Simulation summary

At the r2SCAN+rVV10 level, a (111) film of intermetallic LaBi$_3$ (≈9-Å-thick layer) (remark: doubtful) shows a density of states within about 0.2 eV of the Fermi energy of 0.498 states/eV per atom.
According to PBEsol, LiNbO3-type magnesium metasilicate (11$\bar{2}$0) (9.8 Å thin film) has an electron affinity of 3.1 eV.
According to HSE06@PBE, a (001) film of hafnium dioxide (≈8 Å thick, Hf → W substitution at the outermost Hf sites) has a calculated bandgap energy of 1.5 eV.
According to PET-OMat-S (machine-learned potential), magnesium germanium nitride (space group R3m) has a formation energy from the elements of -0.4 eV per atom.
At the r2SCAN level, intermetallic ThBi$_2$ (100) (space group P4/nmm) (6.8 Å thin film) shows a ⟨d$_{NN}$⟩ of 3.231 angstrom, a slab thickness between the outermost nuclei of 4.756 angstrom and a minimum distance between any two atoms of 3.179 angstrom.
According to PBEsol, a neutral N vacancy (site 4 of 8) in C3Si3N8 (space group Pm) (42-atom cell) (remark: doubtful: the moment doesn't fit the electron count, so bands are partly filled on this k-mesh) has a total magnetic moment per cell of 0.812 Bohr magnetons and a largest on-site spin moment of 0.191 Bohr magnetons.
According to PET-OMat-S (machine-learned potential), intermetallic IrPd$_2$ (space group Cmmm) (remark: without LO-TO splitting) has a highest phonon wavenumber at q = 0 (without LO–TO splitting) of 212 cm-1.
At the PBE level, Pd$_6$SiGe$_2$ (space group P$\bar{6}$) (remark: doubtful: it includes the strain energy of another functional's geometry) shows a Pd$_2$Ge–Pd$_2$Si mixing energy (P$\bar{6}$2m endmembers as reference) of 5.220 meV atom⁻¹.
At the PBE level, Al$_2$GaBAs$_4$ (space group Pm) shows a unit-cell parameter a of 6.409 angstrom, a lattice parameter b of 3.858 angstrom and a c of 6.793 angstrom.
At the PBEsol level, a neutral H interstitial in CoNiSi4 (space group R-3m) (24-atom cell) (remark: doubtful: the average over energy may be far from the value at the Fermi level itself, and can even change the other way) shows a density of states within about 0.4 eV of the Fermi energy of 0.164 states/eV per atom.
At the PBE level, RuCuAl2 (space group P4/mmm) shows a unit-cell parameter a of 3.069 angstrom and a c of 5.723 angstrom.
According to PBE, MgZnGe2O6 (space group R3) has a unit-cell parameter a of 5.023 angstrom, a c of 14.02 angstrom, a theoretical density of 5.381 g/cm3, a ⟨d$_{NN}$⟩ of 1.922 angstrom and an average bond length from Ge to its 6 closest atoms of 1.932 angstrom.
According to PBE, 2H-aluminum nitride (11$\bar{2}$0) (9.4 Å thin film) has a ⟨d$_{NN}$⟩ of 1.852 angstrom, a slab thickness between the outermost nuclei of 7.804 angstrom and a minimum distance between any two atoms of 1.796 angstrom.
Measurements on SnTe (Fm-3m) find a longitudinal speed of sound of 3.23 km/s (298 K), a transverse speed of sound of 1838 m/s and a Debye temperature of 132 K (cubic). At the SevenNet-l3i5 (machine-learned potential) level, rock-salt SnTe (space group Fm-3m) shows a v$_L$ (polycrystal) of 3.324 km/s, a polycrystalline shear wave velocity of 1.890 km/s and an elastic Debye temperature θ$_D$ of 195.1 K.
At the SevenNet-l3i5 (machine-learned potential) level, hafnium titanate (010) (space group Pc) (10.5 Å thin film) (remark: doubtful) shows a surface energy of 0.8 J/m².
When WS2 (R3m) is measured, the ionisation energy is 5.74 eV (film, 1 layer). At the PBE level, a sheet of WS2 (space group P63/mmc) (2 layers) shows an ionization energy of 5.1 eV.